Computed values

PBE+D3 run on 2H-zinc sulfide, at 7.5 GPa finished: hole mass (harmonic mean over directions) = 0.451 m_e [lab value: ZnS (P63mc) at ambient pressure: hole mass 0.49 m_e (in the basal plane, top)]